Task: estimate the PET-MAD-S 1.6 (machine-learned potential) result for SrFeN2 in Cmce (+2.25% biaxial strain in the (100) plane).
Answer: strain energy 9.678 meV/atom and average in-plane normal stress (+ tensile, − compressive) 4.691 GPa

Q: What does MACE-MPA-0 (machine-learned potential) give for In6AlGaSb8 in Amm2?
A: The formation energy from the elements is -0.13 eV/atom.

Task: estimate the r2SCAN+D3(BJ) result for SbI$_{5}$ in P-1, triclinic (P = 6 GPa).
Answer: DOS within ~0.4 eV of E$_{F}$ 0.600 states/eV per atom

Task: estimate the SevenNet-0 (machine-learned potential) result for the hafnium zirconium titanium oxide HfZr$_{3}$TiO$_{10}$ in R3m, rhombohedral.
Answer: V/N 10.9 Å3/atom

Q: What does r²SCAN give for Ta4AlSn in I422?
A: The DOS within ~0.2 eV of E$_{F}$ is 0.649 states/eV per atom.

Q: What does PBE0 give for Hg$_{3}$MgS$_{2}$Se$_{2}$ in R3m, rhombohedral?
A: The calculated band-gap energy is 1.10 eV.

Q: What does GGA-PBEsol give for bcc La?
A: The V/N is 34.8 Å3/atom.
In experiments on La (Fm-3m), the volume is 37.03 Å³/atom (diffraction).

Q: What does GFN1-xTB (tight binding) give for In5GaN5As in Cm (-1% biaxial strain in the (001) plane)?
A: The V/N is 17.5 Å3/atom.